DFT results

Ca2Ga2As (space group R-3m) by DFT (r2SCAN) -> calculated VBM–CBM gap 0.00 eV
chalcopyrite ZnSnAs2, start: r²SCAN by GW (G0W0 from r2SCAN) -> calculated VBM–CBM gap 0.69 eV [observed: band gap = 0.7 eV (polycrystal, thermal gap from Arrhenius slope of high-temperature conductivity)]
NaNO (space group C2/m) by hybrid DFT (HSE06) -> calculated VBM–CBM gap 3.77 eV
delta-GaSe (space group P63mc) by hybrid DFT (HSE06) -> calculated VBM–CBM gap 1.88 eV [observed: GaSe (P63mc): band gap = 2.3 eV (film, 3 layers, 77 K, scanning tunnelling spectroscopy)]
yttrium scandium gallium garnet (Y3Sc2Ga3O12) by hybrid DFT (HSE06) -> calculated VBM–CBM gap 5.51 eV
LiAlS2 (space group P4_12_12) by DFT (r2SCAN) -> calculated VBM–CBM gap 4.26 eV
Na3AgS2 (space group Ibam) by DD-r2SCANH with spin-orbit coupling -> calculated VBM–CBM gap 4.30 eV
LiCuCO3 (space group Cmcm) by hybrid DFT (HSE06) -> calculated VBM–CBM gap 2.71 eV